half-Heusler HoNiSb, structure relaxed at the r²SCAN level / DD-RSH-CAM (remark: 4f levels left out) / theoretical least direct gap 1.35 eV
rock-salt SrSe (Fm-3m), structure relaxed with r2SCAN+rVV10 / DD-r2SCANH with spin-orbit coupling / theoretical least direct gap 4.32 eV; vs expt.: smallest direct gap = 4.47 eV (NaCl type, single crystal, 2 K, direct gap at X point)
R-phase BiFeO3 / DFT-LDA / theoretical least direct gap 0.51 eV
HgIn2Te4 (I-42m) / B3LYP / theoretical least direct gap 1.32 eV; vs expt.: band gap = 0.9 eV (defect stannite, single crystal, 300 K, direct, E perpendicular to c, electroreflectance)
monoclinic NaSmP2S6 (P21/c), structure relaxed at the r²SCAN level / G0W0@PBE (remark: 4f levels left out) / theoretical least direct gap 4.32 eV
Aurivillius-phase SrBi2Nb2O9 (Cmc21), structure relaxed at the r²SCAN level / QSGW with the vertex / theoretical least direct gap 4.57 eV; vs expt.: band gap = 3.43 eV (powder, UV-visible absorption edge)
layered Cs3Sb2I9 / r2SCAN0 / theoretical least direct gap 2.68 eV
tetragonal Ba4Ga4SnSe12 (P-421c) / HSE06, corrected for spin-orbit coupling / theoretical least direct gap 2.28 eV; vs expt.: band gap = 2.16 eV (tetragonal)
monoclinic Na6Si3OS8 (P21/c) / PBE0 / theoretical least direct gap 5.35 eV
hexagonal YAlO3 (P63/mmc) / HSE / theoretical least direct gap 5.73 eV
KTaO3 (Pm-3m), on the r2SCAN structure / HSE06 with spin-orbit coupling / theoretical least direct gap 4.02 eV; vs expt.: smallest direct gap = 4.35 eV (single crystal, spectroscopic ellipsometry)
delafossite AgGaO2 (R-3m) / BLYP / theoretical least direct gap 1.55 eV; vs expt.: AgGaO2 (Pna21): band gap = 2.2 eV (powder)
SrGa2S4 (Fddd), on the r2SCAN structure / PBE0 / theoretical least direct gap 4.72 eV
xenotime HoPO4 / r2SCANh (remark: 4f levels left out) / theoretical least direct gap 7.91 eV
t-Na3PS4 / BLYP / theoretical least direct gap 2.24 eV; vs expt.: band gap = 4.05 eV (powder, UV-vis diffuse reflectance)
orthorhombic Ba2InSbSe5 (Cmc21), structure relaxed with r2SCAN+rVV10 / QSGW with the vertex / theoretical least direct gap 2.45 eV
orthorhombic Ba2GdInSe5 (Cmc21), structure relaxed with r2SCAN+rVV10 / LC-ωPBE / theoretical least direct gap 6.63 eV; vs expt.: band gap = 2.24 eV (diffuse reflectance)
NaCl-type KBr, structure relaxed with r2SCAN+rVV10 / G0W0@PBE / theoretical least direct gap 7.26 eV; vs expt.: band gap = 7.4 eV
fluorite-type HgF2 / r2SCANh / theoretical least direct gap 2.49 eV
orthorhombic CsCu2I3 (Cmcm) / HSEsol / theoretical least direct gap 3.18 eV
Rb3Nb2AsSe11 (Cc), on the r2SCAN+rVV10 structure / B3LYP / theoretical least direct gap 2.43 eV
cubic BaSnO3 (Pm-3m), structure relaxed at the r²SCAN level / r2SCANh / theoretical least direct gap 2.87 eV; vs expt.: smallest direct gap = 3.57 eV (cubic perovskite, single crystal, 300 K, STEM-EELS)
RbCu2VS4 (Ama2) / PBE0 / theoretical least direct gap 3.00 eV; vs expt.: band gap = 1.45 eV (optical measurement)
alpha-As / HSEsol (remark: it relaxed far from the starting structure) / theoretical least direct gap 1.64 eV; vs expt.: As (Cmce): band gap = 0.29 eV (quoted from a scanning tunnelling study)
alpha-B6O / r2SCAN0 / theoretical least direct gap 3.66 eV
B1 CaO, structure relaxed at the r²SCAN level / r2SCAN0 / theoretical least direct gap 6.85 eV; vs expt.: smallest direct gap = 7.08 eV (assigned to Γ though others put the least direct gap at X, at an unstated temperature)
SrSeO4 (P21/c), on the r2SCAN structure / QSGW with the vertex / theoretical least direct gap 8.36 eV
tetragonal BiOI (P4/nmm), on the r2SCAN+rVV10 structure / mBJ / theoretical least direct gap 2.62 eV; vs expt.: smallest direct gap = 1.94 eV (298 K, optical absorption)
Ba3Gd2P4S16 (Pbcn) / r2SCAN+D4 / theoretical least direct gap 2.60 eV
Ag2In2GeSe6 (Cc), on the r2SCAN+rVV10 structure / TASK / theoretical least direct gap 1.43 eV; vs expt.: optical gap = 1.59 eV (single crystal, 200 K)
rock-salt RbBr (Fm-3m) / PBE0 / theoretical least direct gap 6.11 eV; vs expt.: band gap = 7.4 eV (rocksalt)
tetragonal InPS4 (I-4), structure relaxed at the r²SCAN level / HSE / theoretical least direct gap 3.62 eV; vs expt.: band gap = 3.44 eV